First-principles data

1. monoclinic Pb2HgTe2Cl2 in No. 12: DFT-PBEsol ΔHf -0.52 eV/atom
2. Y3PdNiCuGa3 in P-6: SevenNet-0 (machine-learned potential) (remark: doubtful: it relaxed to a cell whose proportions differ from the given one's by over 8%) lowest ω_opt(Γ) (< 0 if imaginary) 73.72 cm^-1
3. tetragonal In2SbAs in No. 115, +0.5% strain applied along the [110] axis: DFT-r2SCAN E_strain 0.064 meV/atom, longitudinal stress in uniaxial tension (+) or compression (−) 0.181 GPa
4. monoclinic CoPtIr2Ge2Si6 in No. 6, -1% (001) biaxial strain: MACE-MPA-0 (machine-learned potential) volume 15.6 A^3/atom
5. Hf4Fe4Cu2Rh2AlIn3 in Fmm2, -0.5% biaxial strain in the (001) plane: DFT-HSE06 computed band-gap energy 0.00 eV
6. monoclinic KCN in No. 9, at p = 1.5 GPa: DFT-PBEsol median optical excitation energy 9.965 eV
7. tetragonal Sr2Rh2GeSi in No. 99: DFT (LDA) (remark: doubtful: it relaxed to a cell whose proportions differ from the given one's by over 8%) ΔHf -0.77 eV/atom
8. cubic Cu3IrIn8 in No. 221, at p = 1.5 GPa: r2SCAN+SOC (remark: doubtful) mean density of states in a window of roughly ±0.4 eV centred on EF 0.401 states/eV per atom
9. CdHg3S4 in R3m, +2.4% uniaxial strain along [1-100], other dimensions held: DFT-r2SCAN E_strain 3.703 meV/atom, longitudinal stress in uniaxial tension (+) or compression (−) 2.012 GPa
10. monoclinic Sn5CdSe6 in No. 12: vdW-DF-cx (remark: doubtful: it includes the strain energy of another functional's geometry) ΔHf -0.52 eV/atom
11. tetragonal NaLi2MoO4 in No. 121: PET-OMat-S (machine-learned potential) (remark: doubtful: it relaxed to a cell whose proportions differ from the given one's by over 8%) C44 31.31 GPa, ν_VRH 0.311, longitudinal sound velocity vl (polycrystalline) 4.783 km/s, isotropic aggregate VS 2.502 km/s, Debye temperature (elastic) 357.8 K
12. hexagonal NbSe2 in No. 194, +3% [1-100] uniaxial strain, lateral dimensions fixed: rev-vdW-DF2 mean density of states in a window of roughly ±0.4 eV centred on EF 0.637 states/eV per atom, E_strain 7.844 meV/atom, longitudinal stress in uniaxial tension (+) or compression (−) 3.836 GPa
13. trigonal NbTi2SSe5 in No. 156, +2% (0001) biaxial strain: r2SCAN+rVV10 volume 22.2 A^3/atom
14. cubic Ba6SnO8 in No. 225, +1.5% (001) biaxial strain: DFT-r2SCAN average of the two in-plane principal stresses (tension taken as positive) 2.039 GPa
15. orthorhombic CrMn2AlB4 in No. 47: DFT-PBEsol volume 8.3 A^3/atom
16. Mo2GaC MAX phase in P63/mmc: MACE-MPA-0 (machine-learned potential) ΔHf -0.16 eV/atom
17. zinc-blende CdSe in F-43m, +0.75% uniaxial strain along [111]: OFR2 volume 28.3 A^3/atom; vs measured: unstrained CdSe (P63mc): volume 28.05 Å³/atom (diffraction)
18. Al4PAsSb2 in Cm: RS-DDH computed minimum vertical band gap 1.593 eV
19. monoclinic Al2SSeTe in No. 8: DFT-r2SCAN computed minimum vertical band gap 1.700 eV
20. tetragonal NbRu2Fe in No. 123: SevenNet-0 (machine-learned potential) (remark: without LO-TO splitting) highest optical phonon frequency at Γ 198 cm^-1
21. Be3HgS4 in P-43m, on the lattice of Be3HgSe4: DFT-PBEsol computed band-gap energy 1.95 eV
22. monoclinic MgCdHg4P4 in No. 12: DFT-PBEsol volume 21.0 A^3/atom
23. tetragonal Zn2SeO in No. 115: DFT (LDA) hole conductivity effective mass (directional harmonic mean) 0.641 m_0, G_VRH 27.80 GPa, Hill Young's modulus EH 77.00 GPa, C11 175.5 GPa, C12 101.8 GPa
24. tetragonal Y2Mn3NiSi4 in No. 115: MGGAC computed band-gap energy 0.00 eV
25. hexagonal HfNi7 in No. 187: DFT-r2SCAN mean density of states in a window of roughly ±0.2 eV centred on EF 1.332 states/eV per atom, spin polarization near the Fermi level -72.00 %, maximum atom-resolved spin moment 0.684 Bohr magnetons
26. orthorhombic W2MoReSe8 in No. 44, +3% (010) biaxial strain: r2SCAN+D3(BJ) volume 21.3 A^3/atom
27. Na3NiO2 in P42/mnm: DFT-HSE06 total magnetic moment per atom 0.17 μB/atom
28. monoclinic Ag7Cu3 in No. 12, at p = 12 GPa: DFT-PBEsol mean density of states in a window of roughly ±0.2 eV centred on EF 0.248 states/eV per atom
29. tetragonal V2MoGe2 in No. 127: DFT-r2SCAN unit-cell edge length a 6.588 Å, unit cell dimension c 3.307 Å, ρ 7.938 g/cc, average nearest-neighbor distance 2.505 Å, minimum first-shell coordination distance d_min of Mo 2.562 Å, d_max from Mo to its first coordination shell 2.562 Å
30. orthorhombic V3GaC in No. 63, at p = 6 GPa: TM mean density of states in a window of roughly ±0.2 eV centred on EF 0.580 states/eV per atom
31. tetragonal Ti2Ir4Ni2B in No. 139: DFT-PBEsol volume 12.7 A^3/atom
32. orthorhombic NbRh2Co in No. 40: HSE12 mean density of states in a window of roughly ±0.2 eV centred on EF 0.425 states/eV per atom